[r²SCAN+rVV10] trigonal Ga2 Ge2 Te5 (P3̄m1), +2.4% biaxial strain in the (0001) plane: atomic volume = 27.5 A^3/atom
[DFT-r2SCAN] MnTe (Fm-3m): atomic volume = 25.3 A^3/atom; vs observed: MnTe (P63/mmc): volume = 25.08 Å³/atom (diffraction)
[DFT-PBEsol] rhombohedral Ge3 N8 Sn3 (R3): atomic volume = 13.0 A^3/atom
[DFT-PBE] Cr5B3 (I4/mcm), -1.2% uniaxial strain along [001]: atomic volume = 9.1 A^3/atom; vs observed: unstrained Cr5B3 (I4/mcm): volume = 9.18 Å³/atom (diffraction)